First-principles data

PBEsol gives Mn2Ir4TlAl (space group P4/mmm) (remark: not the ground state) an average DOS within approximately ±0.2 eV of the Fermi level of 0.577 states/eV per atom, a spin polarisation of the electronic states near the Fermi level of 36.14 %, a maximum site-projected spin moment of 3.572 Bohr magnetons, an orbital magnetic moment μ_L of the most magnetic species of 0.076 Bohr magnetons, a G_VRH of 96.76 GPa and a Young's modulus (Voigt–Reuss–Hill average) of 253.8 GPa. OFR2 gives L10 CoPt (space group P4/mmm) (+4.5% biaxial strain in the (001) plane) an average DOS within approximately ±0.2 eV of the Fermi level of 1.111 states/eV per atom, an average Fermi velocity of 3.483 10⁵ m/s, a spin polarisation of the electronic states near the Fermi level of -68.91 %, a maximum site-projected spin moment of 1.980 Bohr magnetons, an E_strain of 51.89 meV per atom and a mean in-plane stress (negative in compression) of 12.50 GPa. In experiments on CoPt (P4/mmm), the ordered moment is 1.7 μB (for Co, on a powder). HSE06 gives tetragonal Zr₃NbFe₂ (space group P4/mmm) an average DOS within approximately ±0.2 eV of the Fermi level of 0.464 states/eV per atom, a G_VRH of 80.66 GPa, a Young's modulus (Voigt–Reuss–Hill average) of 204.7 GPa, a c11 of 291.5 GPa, a c12 of 74.07 GPa and a c13 of 98.74 GPa. r2SCAN-L gives hexagonal ZrNbGa₄ (space group P6/mmm) an average DOS within approximately ±0.2 eV of the Fermi level of 0.930 states/eV per atom. PBEsol gives monoclinic Ta₇W (space group C2/m) an average DOS within approximately ±0.2 eV of the Fermi level of 1.111 states/eV per atom. MGGAC predicts that rhombohedral W₂CoAl₃ (space group R-3m) (-1.5% biaxial strain in the (0001) plane) has an average DOS within approximately ±0.2 eV of the Fermi level of 0.272 states/eV per atom. vdW-DF2 predicts that monoclinic TaTiW₄ (space group C2/m) has an average DOS within approximately ±0.2 eV of the Fermi level of 0.658 states/eV per atom. WC predicts that trigonal Sc₆N (space group P-31m) has an average DOS within approximately ±0.2 eV of the Fermi level of 1.704 states/eV per atom. HSE06 gives tetragonal MgHfZn (space group P4/nmm) an average DOS within approximately ±0.2 eV of the Fermi level of 0.460 states/eV per atom. MS1 predicts that tetragonal PoCl₂ (space group P4/mmm) (started as P4/mmm) has an average DOS within approximately ±0.2 eV of the Fermi level of 0.494 states/eV per atom and an average Fermi velocity of 8.304 10⁵ m/s. r2SCAN+SOC gives hexagonal Ti₆CuTe₂ (space group P-62m) (on the lattice of Zr6CuTe2) an average DOS within approximately ±0.2 eV of the Fermi level of 0.848 states/eV per atom. vdW-DF2 gives monoclinic La₂Pd₂Au₃ (space group C2/m) an average DOS within approximately ±0.2 eV of the Fermi level of 0.450 states/eV per atom. r²SCAN gives orthorhombic MgSc₃Se (space group Cmmm) an average DOS within approximately ±0.2 eV of the Fermi level of 0.742 states/eV per atom. r²SCAN predicts that V2SiAs2S2 (space group P-6m2) has an average DOS within approximately ±0.2 eV of the Fermi level of 0.571 states/eV per atom. HSE06 gives tetragonal La₂Cr₂CSi₂ (space group I4/mmm) (at 6 GPa) an average DOS within approximately ±0.2 eV of the Fermi level of 0.481 states/eV per atom. LDA gives CsRbBi3 (space group Fmmm) an average DOS within approximately ±0.2 eV of the Fermi level of 0.259 states/eV per atom.